DFT results

We ran HSE06+D3 on C₁₆H₁₁N₃ in P1̄, #2 and found that its calculated smallest direct gap is 2.649 eV.
We ran PBEsol+U+D3(BJ) on KAg₂AsO₄ in I222, #23 (remark: doubtful: the gap is so narrow that the bands may be crossed or inverted) and found that its calculated smallest direct gap is 1.192 eV.
We ran evGW0@r²SCAN on Te₂SeSO₈ in Cm, #8 (+0.5% uniaxial strain along [010]) and found that its calculated smallest direct gap is 4.877 eV.
We ran r2SCAN on SrBi₂HfO₆ in R3, #146 and found that its calculated smallest direct gap is 3.550 eV.
We ran PBEsol on AuAlGeSe₄ in I4̄, #82 (on the lattice of AuAlSiSe4) and found that its calculated smallest direct gap is 0.851 eV.
When C7H8N4S in P21 (at 2 GPa) is calculated with GLLB-SC, the calculated smallest direct gap is 4.063 eV.
When C11H20N2O3 in P1 is calculated with LDA, the calculated smallest direct gap is 4.764 eV.
We ran PBEsol on K2NaLaF6 in I4/m (+0.75% biaxial strain in the (001) plane) and found that its calculated smallest direct gap is 6.300 eV.
When ZnSc₂SnO₆ in R3, #146 (on the lattice of ZnIn2SnO6) is calculated with DD-r²SCANH, the calculated smallest direct gap is 5.453 eV and the median energy of optical transitions is 10.35 eV.
When W₃MoSe₆Te₂ in Pmm2, #25 (+4.5% shear strain between [010] and [001]) is calculated with LDA, the calculated smallest direct gap is 0.875 eV.
We ran HSE06 on ordered CdS₀.₂Te₀.₈ in Imm2, #44 and found that its calculated smallest direct gap is 1.440 eV.
When chalcopyrite AgInS2 in I-42d is calculated with HSE06, the calculated smallest direct gap is 1.495 eV. Experiment gives it a band gap of 1.87 eV (chalcopyrite, direct).
When CaLaBiZrO₆ in R3, #146 is calculated with HSE06, the calculated smallest direct gap is 4.732 eV and the median energy of optical transitions is 9.113 eV.
When C4H8Cl2N8Zn in P21/c (at 6 GPa) is calculated with PBEsol+D3, the calculated smallest direct gap is 4.268 eV.
When BaBiSe₂F in P4/nmm, #129 (+1.5% uniaxial strain along [110]) is calculated with evGW0@r²SCAN, the calculated smallest direct gap is 0.754 eV.
We ran HSE06 on PbCl2-type tin dichloride and found that its calculated smallest direct gap is 3.481 eV. In experiments on it, the band gap is 3.9 eV.
When C₇H₄F₂Se in P2₁/m, #11 (at 0.5 GPa) is calculated with r²SCAN+D3(BJ) (remark: doubtful: the cell isn't fully relaxed), the calculated smallest direct gap is 1.518 eV.
We ran PBEsol on LiAgF2 in Pmma and found that its calculated smallest direct gap is 0.536 eV.
When In₄NAs₂Sb in P4̄m2, #115 is calculated with r²SCAN0 (remark: doubtful: the k-mesh, or the interpolation on it, may be too coarse), the calculated smallest direct gap is 0.388 eV.
We ran r2SCAN on Rb₂NbVS₄ in P6̄m2, #187 (remark: doubtful: the gap is so narrow that the bands may be crossed or inverted) and found that its calculated smallest direct gap is 0.364 eV.
When hafnium oxysulfide in P2₁3, #198 (+3% uniaxial strain along [001], other dimensions held) is calculated with HSE06@PBE, the calculated smallest direct gap is 4.814 eV.
When Ca₃SiO in Pnma, #62 (at 4.5 GPa) is calculated with HSE06, the calculated smallest direct gap is 0.496 eV. Experimentally, Ca3SiO (Pnma) at ambient pressure has a band gap of 0.87 eV (powder, diffuse reflectance).
When Ga₄TiO₈ in C2/m, #12 (at 2 GPa) is calculated with vdW-DF2, the calculated smallest direct gap is 2.526 eV.
We ran PBEsol on UCu2P2O10 in C2/m (+1% biaxial strain in the (010) plane) and found that its calculated smallest direct gap is 0.825 eV.